free-standing (110) slab of polar orthorhombic (Pca21) Hf0.5Zr0.5O2 with 8 cation layers, polarization along c, alternating Hf/Zr cation planes, 37 Å² surface cell with 3 O added per face in a peroxo configuration
functional: one-shot HSE06 on r2SCAN+rVV10 orbitals and geometries
remark: not checked against measurements; the k-mesh can miss a band edge
bulk-based electron affinity of the surface with the higher vacuum level: 4.07 eV
electron affinity E_vac − E_C (bulk E_C, lower of the two faces' vacuum levels): 3.66 eV

clean Ru(0001) surface, band of the twist of NH2 bonded to N and Ru (mixed with the rock of NH2 bonded to N and Ru; one mode per cell) at the reacting site after the step N2H4 → NHNH2* + H* (N2H4 dissociates at a bond to H), lateral cell size 1.0 nm²
functional: rev-vdW-DF2
remark: such values missed their lab check in r2SCAN+rVV10; the product may have lower forms
ν̃_harm: 1183 cm-1

CH3CCH2 adsorbed on Al-terminated Al3Ti(110)
functional: rev-vdW-DF2
net atoms-in-molecules (AIM) charge of the adsorbate: -0.98 e
adsorption-induced work function change at a coverage of one adsorbate per 1.4 nm²: -0.25 eV
highest unscaled harmonic adsorbate frequency ω_max: 3046 cm-1

gas-phase dissociation WOCl4(PMe3)⁻ → WOCl3(PMe3)⁻ + Cl
functional: ωB97M-V//ωB97X-D3(BJ)
remark: not checked against measurements; far from the other functionals
ΔE_diss(0 K): 3.63 eV

diamond cubic silicon, Fe_i-In_Si, charge +1, spin 2, about Cs symmetry, nucleus: Si with 3 Si at 2.34 to 2.38 Å, 1 Fe at 2.41 Å and 1 In at 2.65 Å, 2.41 Å from the atom with the most spin, mean of 2 alike
functional: DD-PBE0 on HSE06 geometries
remark: the isotropic part lacks core polarization
²⁹Si isotropic hyperfine coupling constant: -1.58 MHz
axial component b of the ²⁹Si hyperfine tensor (A∥ = a + 2b): -3.60 MHz

HfI3 (hafnium triiodide) (P63/mcm, no. 193)
functional: DFT-r2SCAN
remark: without dispersion, so weakly bound layers or chains may lie too far apart
cell length a: 7.600 angstrom
cell parameter along the c axis: 6.474 angstrom
expt.: a = 7.225, c = 6.59 Å (powder)

amorphous 3:1:1 indium-gallium-zinc oxide, In atom (with a share of the trapped electrons; neighbours O at 2.16, 2.22, 2.25, 2.32 and 2.33 Å; nearest metal In at 2.88 Å; 1.8 Å from the defect) at an O vacancy (charge 0; the missing O was bonded to 3 In; nearest metals In at 1.7 Å, In at 1.8 Å, In at 2.2 Å, In at 3.2 Å and Ga at 3.6 Å)
functional: DFT-r2SCAN
remark: a learned potential made the glass
defect-induced increase in the s-electron population of the atom's sphere: 0.09

GeAsSe (Pnna), interstitial Zn
functional: DFT-HSE06
remark: this charge state isn't settled
nearest-neighbour Zn–Se distance, charge state +2: 2.44 angstrom
nearest-neighbour Zn–Se distance, charge state 0: 2.45 angstrom
nearest-neighbour Zn–Se distance, charge state -2: 2.55 angstrom

a-InGaZnO (In:Ga:Zn = 5:1:3) with one O atom replaced by N
functional: DD-PBE0
remark: a learned potential made the glass; not checked against measurements, and a related check on crystals missed
standard deviation over sites of the Fermi level at which charge states +1 and -1 have equal formation energy: 0.27 eV
std. dev. among sites of the +1/-1 transition energy level w.r.t. the VBM: 0.24 eV

amorphous Al2O3 surface with an OH density of 7.2 nm⁻², MoO2Cl2 adsorbed on a full inhibitor layer of 1,2,4-triazole (bound by triazole + OH* → C2H2N3* + H2O; 2.7 per nm²), lateral cell area: 1.11 nm²
functional: transition-state theory on optB88-vdW//r2SCAN+rVV10
remark: not checked against measurements; one patch of a glass that a learned potential made; the slab has a lower form; with estimated vibrations
Arrhenius desorption activation energy of the intact molecule at 400 °C: 1.22 eV
base-10 logarithm of the rate constant for desorption of the intact molecule in s⁻¹ at 250 °C: 5.5
base-10 logarithm of the rate constant for desorption of the intact molecule in s⁻¹ at 400 °C: 8.2
base-10 logarithm of the rate constant for desorption of the intact molecule in s⁻¹ at 550 °C: 9.8

reaction IrCl(CO)3* + Zn* → Ir(CO)3* + ZnCl* on the Ir(111) surface
functional: harmonic transition-state theory on rev-vdW-DF2
remark: this method missed its lab check on barriers
log10 k_b (s⁻¹ per site, unit coverages) at 300 °C: 8.5

the aqueous conversion of [In(C4H3O4)(OH)(H2O)4]⁺ (octahedral, singlet, ligand bound by 1 carboxyl O, protonated at carboxyl O) to [In(C4H3O4)(OH)(H2O)3]⁺ (octahedral, singlet, ligand bound by 2 carboxyl O, protonated at carboxyl O), balanced by liquid water; ligand, in any protonation state: maleate
functional: ωB97M-V/SMD//B3LYP-D4 with no outer waters
remark: not checked against measurements
ΔG° at 25 °C: -0.8 kJ mol⁻¹

diamond(111) with 1 ML of H (one on each surface C atom), band of the Mo-Cl stretch of Cl bonded to Mo (mixed with the skeletal bend at Mo bonded to C, Cl and two O; one mode per cell) at the reacting site after the step C-H* + MoO2Cl2 → C-MoO2Cl* + HCl, lateral cell size 0.9 nm²
functional: rev-vdW-DF2
remark: not checked against measurements; the product may have lower forms
infrared intensity per cell for polarization perpendicular to the surface: 10 km/mol

Si dangling bond bonded to three C atoms near the interface between nitrided SiO2 and the polar faces of 4H-SiC, 0.7 Å into the 4H-SiC from interface 1, the Si face, (0001), of 4H-SiC against nitrided SiO2, total charge 0, reaction: Si• + H2O → Si-OH + H
functional: HISS
remark: one path at one site in one model; the bonds that change differ from those named; not checked against measurements
ΔE‡ (forward): 1.08 eV
E_a,rev: 1.11 eV
reaction energy: -0.03 eV

neutral Li atom interacting with a neutral Ti atom in vacuum, lowest-energy state found, classical scattering from the repulsive branch, as a function of c.m. collision energy
functional: scalar-relativistic ωB97M-V
remark: not checked against measurements
σ_m at 100 eV: 1.60 Å²
σ_m at 300 eV: 0.751 Å²
σ_m at 1000 eV: 0.294 Å²
σ_m at 3000 eV: 0.103 Å²

the gas-phase dissociation CHF2CF2CHF2 → CHF2CF2CF2 + H, parent molecule: 1,1,2,2,3,3-hexafluoropropane
functional: B2GP-PLYP-D3(BJ)//ωB97X-D3(BJ)
remark: not checked against measurements
D_0: 4.27 eV

interstitial H in amorphous In-Ga oxide (In:Ga = 1:5), 180-atom sample no. 5
functional: HSE06 (relaxed in HSE06)
remark: a learned potential made the glass; not checked against measurements; the RPA puts such levels lower in energy
(+1/-1) transition level below the conduction band minimum (most stable site for each charge state, hydride only for charge -1): -0.40 eV
CTL (+1/-1) depth from the CBM, most stable site at each charge: -0.37 eV

ferroelectric lithium tantalate, F_i center, atoms exchanged with reservoirs of the pure elements
functional: DFT-HSE06
remark: a lower state may be missing; the guest may have taken a host atom's site; not checked against measurements
defect formation energy ΔH_D,q (q = +3, E_F = E_V): -5.41 eV
defect formation energy ΔH_D,q (q = +2, E_F = E_V): -4.00 eV
defect formation energy ΔH_D,q (q = +1, E_F = E_V): -2.44 eV

gas-phase DEA reaction MoFCl2 + e⁻ → MoFCl⁻ + Cl
functional: CCSD(T)//ωB97X-D3(BJ)
remark: not checked against measurements
thermodynamic threshold (T = 0 K): 2.06 eV

bare TiN(100), reaction RuCp2 → C10H9Ru* + H* (by C-H scission, on the surface's metal atoms; RuCp2 = bis(cyclopentadienyl)ruthenium) at a full inhibitor layer of bis(dimethylamino)dimethylsilane (bound by SiMe2(NMe2)2 → SiC4H12N* + C2H6N*; 1.1 per nm²), less one molecule per cell,, 1.78 nm² cell
functional: r2SCAN+rVV10
remark: not checked against measurements; other bonds change too
reaction energy with the products still adsorbed, referenced to the separated reactants: -0.16 eV

clean monoclinic HfO2(-111) surface, surface Hf atom (bonded to 6 O, and to F of the adsorbate; 0.8 Å below the adsorbate-free surface's top heavy atom) beside reacted ClF3 (split into ClF (on O) and 2 × F (on Hf)), at a coverage of 0.76/nm²
functional: HSE06 ΔSCF on r2SCAN+rVV10 geometries
remark: its lab check passed, but had no case like this; other products may be lower; less sure for a transition metal in a compound
E_B(Hf 4f7/2) − E_B(substrate Hf 4f7/2): -0.03 eV

gas-phase addition of H2 to WO2Cl2 to form W(OH)2Cl2
functional: transition-state theory with Eckart tunneling on CCSD(T)//ωB97X-D3(BJ)
remark: not checked against measurements; needs a change of spin, so may be far slower; may be far slower at low pressure; a path in another spin may be far faster; strong spin-orbit coupling is left out; its basis overbinds saddles with such heavy atoms, so the barrier is probably too low
decadic logarithm of the infinite-pressure rate coefficient in cm³ s⁻¹ molecule⁻¹ for the singlet route at 100 °C: -45.5
decadic logarithm of the infinite-pressure rate coefficient in cm³ s⁻¹ molecule⁻¹ for the singlet route at 200 °C: -39.2
decadic logarithm of the infinite-pressure rate coefficient in cm³ s⁻¹ molecule⁻¹ for the singlet route at 300 °C: -34.8
decadic logarithm of the infinite-pressure rate coefficient in cm³ s⁻¹ molecule⁻¹ for the singlet route at 400 °C: -31.6

4H-silicon carbide, Sb_Si center, 2b site, CN = 4 (C), d_avg = 1.89 Å
functional: HSE06 + a hydrogenic model with r2SCAN's band mass
remark: the host's gap may be too narrow; this method missed its lab check
(1+/0) CTL above the VBM: 3.09 eV
(1+/0) CTL below the CBM: 0.05 eV

Zr-doped wurtzite GaN with Zr on 12.5% of cation sites and charge-compensating vacancies on 4.17% of cation sites, stress-free, Ga40Zr6N48 SQS supercell, one configuration
functional: HSE06 on r2SCAN+rVV10 geometries
remark: this method missed its lab check
computed band-gap energy (counting any defect levels): 2.85 eV

the reaction SiH2Br* → SiH2* + Br* on Si-terminated C49-TiSi2(021) (axes a < c < b)
functional: r2SCAN+rVV10//rev-vdW-DF2
remark: the same calculation in rev-vdW-DF2 missed its lab check
activation barrier relative to the adsorbed reactant: 0.66 eV

gaseous WCpH, name: (cyclopentadienyl)hydridotungsten
functional: PBE0-D3(BJ)//ωB97X-D3(BJ)
electronic spin-state splitting E_quintet − E_triplet: 0.28 eV

fcc aluminum, B_i diffusion, path: the lowest for long-range travel
functional: RPBE
remark: the same calculation in PBEsol missed its lab check
pressure derivative of the migration barrier, dE_m/dP: 4.8 Å³
dE_m/dε for in-plane biaxial strain, (111) plane (ε > 0 in tension, min. over orientations): -86 meV/%
highest slope of migration energy vs. tensile biaxial strain in the (111) plane among hop orientations: 37 meV/%
minimum strain derivative of the migration barrier over orientations, uniaxial stress along [100] (tensile strain positive): -42 meV/%
maximum strain derivative of the migration barrier over orientations, uniaxial stress along [100] (tensile strain positive): 64 meV/%

reaction IrCp(CO)2* → IrCp(CO)* + CO* on Al/Ir-terminated IrAl(110)
functional: harmonic transition-state theory on RPBE//rev-vdW-DF2
log10 of the forward rate coefficient in s⁻¹ at 200 °C: 10.7
log10 of the forward rate coefficient in s⁻¹ at 300 °C: 11.1
log10 of the forward rate coefficient in s⁻¹ at 400 °C: 11.4
log10 k_b (s⁻¹ per site, unit coverages) at 300 °C: 3.8
reactive sticking coefficient at 300 °C (log10): 0.0

Mo segregant at the Ti-terminated Ru(0001)/TiN(111) coincidence interface, interfacial solute density of one atom per 1.01 nm², 16:13 surface cells in coincidence at 13.9°, TiN side strained by 0.3% and 0.3%
functional: RPBE
remark: not checked against measurements; an idealized interface, with no sites tried inside the TiN
min E_seg vs. substitutional solute in bulk Ru (E_seg < 0: segregation favored): -0.10 eV

amorphous InGaZnO4 quenched at 270 K/ps, O atom (bonded to 3 Ga; to 2 Ga without the defect; 2.72 Å from the defect) at an O vacancy holding one H (charge +1; as H on metal; the missing O was bonded to 1 In and 2 Ga; nearest metals Ga at 1.8 Å, Ga at 2.0 Å, In at 2.5 Å, In at 3.2 Å and Zn at 3.2 Å)
functional: DFT-r2SCAN
remark: such values missed their lab check; a learned potential made the glass; includes a lasting rearrangement of the glass
C_Q(¹⁷O): 5.70 MHz
asymmetry η_Q of the quadrupole coupling tensor: 0.11

the gas-phase reaction [Y(OMe)3]2 → 2 Y(OMe)3
functional: a collision-limit estimate on ωB97M-V//PBE0-D3(BJ)
remark: not checked against measurements
log₁₀ of the upper-bound high-pressure-limit rate coefficient in s⁻¹ at 200 °C: -6.4
log₁₀ of the upper-bound high-pressure-limit rate coefficient in s⁻¹ at 300 °C: -1.5
log₁₀ of the upper-bound high-pressure-limit rate coefficient in s⁻¹ at 400 °C: 1.9

(0001) LaF3, top La atom (originally bonded to 9 F) carrying 3 hfac (the surface has 3 F fewer), lateral cell area of 1.33 nm²
functional: r2SCAN+rVV10
remark: a state may be metastable; crowded by its periodic images
Bader charge q of the lanthanum atom: 2.42 e
total ligand charge by Bader partitioning: -2.49 e
outward shift of the La atom: 0.34 angstrom
shortest lanthanum–surface bond length: 2.41 angstrom
number of remaining La–surface bonds: 6